Calculated properties

[PBE] Pt1 Si4 Ti3 (#11): calculated bandgap energy = 0.00 eV
[HSE06@PBE] β-trigermanium tetranitride, -0.75% biaxial strain parallel to (0001): calculated bandgap energy = 3.76 eV
[SevenNet-0 (machine-learned potential)] Ge3 Pd1 Pt3 Si1 (#6): formation energy from the elements = -0.53 eV per atom
[vdW-DF-C09] Mo4 S1 Se7 (#156): calculated bandgap energy = 0.60 eV
[LDA] manganese monotelluride (#194): atomic volume = 21.5 Å3/atom; vs experimental value: volume 25.08 Å³/atom (diffraction)
[rigid-ion Morse (force field)] Ge1 O6 Si2 (#5), -1.5% biaxial strain parallel to (100): ΔE vs. the undeformed cell = 1.295 meV/atom, ⟨σ_∥⟩ (tension positive) = -1.056 GPa
[r2SCAN] As2 In3 P1 (#21): configurational energy (I-4m2 ordering taken as zero) = -0.414 meV/atom
[HSE06] elemental sulfur (#152): calculated lowest direct bandgap = 3.688 eV
[PBEsol] Ga3 N1 Sb2 (#156): atomic volume = 22.6 Å3/atom
[PBEsol] Hg1 Pd2 Ti1 (#225) (remark: without LO-TO splitting): highest phonon wavenumber at q = 0 (without LO–TO splitting) = 178 cm⁻¹
[WC] Ge5 S7 Sn2 (#12): formation energy from the elements = -0.38 eV per atom
[LDA] Hf3V2 (P3m1), on the lattice of Hf3Ta2: density of states within about 0.2 eV of the Fermi energy = 1.860 states/eV per atom, maximum atom-resolved spin moment = 0.002 μB